- Sr$_{3}$CdF$_{8}$ [Pm$\bar{3}$m]: PET-MAD-S 1.6 (machine-learned potential) VRH shear modulus G 31.62 GPa, isotropic Young's modulus in the Voigt–Reuss–Hill (VRH) scheme 83.92 GPa, highest phonon frequency at q = 0 for the cell used in the calculation 365.3 cm-1, E$_{mix}$ (ref. CdF$_{2}$ and SrF$_{2}$, both Fm$\bar{3}$m) 17.95 meV per atom, isotropic Poisson ratio (VRH) 0.327, longitudinal sound velocity v$_{l}$ (polycrystalline) 5.089 km s⁻¹
- 3R-MoS$_{2}$ [R3m], 2D form, 3 layers thick: r2SCAN+D3(BJ) (remark: doubtful) ionisation energy 5.55 eV [experimental value: MoS2 (2H monolayer, P63/mmc): ionisation energy 6.02 eV (monolayer, UPS)]